First-principles data

When CdZn3O4 (space group Pm) (-1% uniaxial strain along [010]) is calculated with GGA-PBEsol, the average volume per atom is 12.8 Å^3/atom.

When Y₂GeSiO₇ (space group Cm, No. 8) ([001] axis strained uniaxially by +1.5%) is calculated with HSE06@PBE, the computed band gap is 6.32 eV.

When CuPt-ordered In₀.₅Ga₀.₅P (biaxial ε∥ = -0.75%, (0001) plane) is calculated with HSE06@PBE, the computed band gap is 1.30 eV. Measurements on unstrained In0.5Ga0.5P (CuPt-ordered, R3m) find a band gap of 1.85 eV (298 K, ordered alloy, smallest gap observed).

When NbAlCd₂S₆ (space group R3, No. 146) (biaxial ε∥ = +1.5%, (112̄0) plane) is calculated with HSE06@PBE, the computed band gap is 2.09 eV.

We ran r²SCAN on ordered Ta₀.₅Nb₀.₅W (space group F4̄3m, No. 216) and found that its average volume per atom is 16.8 Å^3/atom.

When RuTiCa₂O₆ (space group P4/mmm, No. 123) is calculated with GGA-PBE, the mass per unit volume is 4.575 g/cm3, the average nearest-neighbor distance ⟨dNN⟩ is 2.089 Å, the a-axis length is 3.878 Å, the c is 7.846 Å and the average nearest-neighbor distance at the 12-coordinate Ca site is 2.753 Å.

When Y2Pd8GaAl (space group Cmmm) is calculated with PET-OMat-S (machine-learned potential) (remark: without LO-TO splitting), the highest optical phonon frequency at Γ is 339 cm^-1.

When RuScGe (space group P6̄2m, No. 189) (biaxial ε∥ = -1.2%, (0001) plane) is calculated with r²SCAN, the perpendicular strain ε⊥ along the (0001) normal is 1.436 %.

When SnHfSe₄ (space group Cmmm, No. 65) is calculated with GGA-PBEsol, the average volume per atom is 26.3 Å^3/atom.

When Mn₄MgO₈ (space group R3̄m, No. 166) (magnetic moments reversed on every other (112̄0) plane) is calculated with GGA-PBEsol, the average volume per atom is 10.8 Å^3/atom.

We ran GGA-PBEsol on PtSc (space group Pm3̄m, No. 221) (cell parameters taken from ScRu) and found that its average nearest-neighbor distance ⟨dNN⟩ is 2.745 Å and its average nearest-neighbor distance at the 8-coordinate Pt site is 2.745 Å.

When NbSTe (space group P6̄m2, No. 187) is calculated with rev-vdW-DF2, the ΔHf is -0.79 eV atom⁻¹.

When GeScInTe4 (space group Cmme) is calculated with PW91, the N(E) within ~0.4 eV of EF is 0.396 states/eV per atom.

We ran PBE+D3(BJ) on CdI2-type magnesium bromide (biaxial ε∥ = -0.5%, (0001) plane) (remark: without LO-TO splitting) and found that its highest optical phonon frequency at Γ is 307 cm^-1.

When HfSSe (space group P3m1, No. 156) is calculated with GW (G0W0 from LDA), the computed band gap is 1.11 eV.

When ordered PbGe₀.₂₅Sn₀.₇₅ (space group P2, No. 3) ([001] axis strained uniaxially by -1%) is calculated with LDA, the N(E) within ~0.2 eV of EF is 0.121 states/eV per atom, the E_strain is 0.381 meV per atom and the uniaxial tensile stress (negative in compression) is -0.370 GPa.

When CaCo2O4 (space group Cmcm) is calculated with LDA (remark: doubtful: it includes the strain energy of another functional's geometry), the ΔE (vs. Pnma phase) is 128.0 meV per atom.

We ran r²SCAN on InSc₂YAs₄ (space group I4/mmm, No. 139) and found that its K0 is 83 GPa.

We ran SevenNet-l3i5 (machine-learned potential) on TiO (space group P63/mmc) and found that its ΔE (vs. C2/m phase) is 42.20 meV per atom.

When TaVO₄ (space group P4̄m2, No. 115) is calculated with GGA-PBE (remark: doubtful), the largest single-site spin moment (m_max) is 1.519 μB.

When GaScCu₂O₄ (space group P3̄m1, No. 164) is calculated with HSE06, the computed band gap is 2.54 eV.

We ran PBE+D3(BJ) on 1T-HfSe2 (space group P-3m1) and found that its computed band gap is 0.27 eV. Experimentally, HfSe2 (P-3m1) has a band gap of 1.13 eV (1T octahedral layered).

When Cr₅Ti₃Li₄O₁₆ (space group Cm, No. 8) is calculated with PBE+U, the magnetization M is 0.50 μB per atom.

When ZnCaO₂ (space group P4̄m2, No. 115) is calculated with GGA-PBEsol, the reciprocal of the direction-averaged inverse hole effective mass is 3.138 m₀.

We ran GGA-PBEsol on AuInP₂ (space group R3m, No. 160) and found that its N(E) within ~0.2 eV of EF is 0.541 states/eV per atom and its mean Fermi speed is 6.219 10⁵ m/s.

When Fe3Co8Pd (space group P2/m) (+2% biaxial strain in the (010) plane) is calculated with GGA-PBEsol, the average volume per atom is 11.1 Å^3/atom.

When AlYInN₃ (space group Cm, No. 8) is calculated with PET-OMAD-S (machine-learned potential), the ΔHf is -0.94 eV atom⁻¹.

We ran GGA-PBEsol on In2AlAs3 (space group P3m1) (on the lattice of In2AlSb3) and found that its elastic stiffness constant C44 is 21.41 GPa, its Poisson's ratio (Voigt–Reuss–Hill average) is 0.050, its isotropic aggregate VP is 3.441 km s⁻¹, its shear sound speed (polycrystalline) is 2.369 km s⁻¹ and its Debye temperature from elastic constants is 239.9 K.

We ran SevenNet-l3i5+D3(BJ) (machine-learned potential) on MgCs₃Cl₅ (space group I4/mcm, No. 140) and found that its ΔHf is -2.11 eV atom⁻¹.

When cubic aluminum antimonide (biaxial ε∥ = +1.5%, (111) plane) is calculated with GGA-PBEsol (remark: doubtful), the direction-averaged optical dielectric constant is 12.30. In experiments on unstrained AlSb (cubic, F-43m), the electronic permittivity is 10.24.

We ran SevenNet-l3i5 (machine-learned potential) on B2 ScRu (space group Pm-3m) (remark: without LO-TO splitting) and found that its highest optical phonon frequency at Γ is 174 cm^-1.

When rutile SnO2 (space group P42/mnm) (-1.5% biaxial strain in the (001) plane) is calculated with RPBE, the computed Eg (direct) is 0.623 eV. In experiments on unstrained SnO2 (tetragonal, P42/mnm), the band gap is 3.6 eV.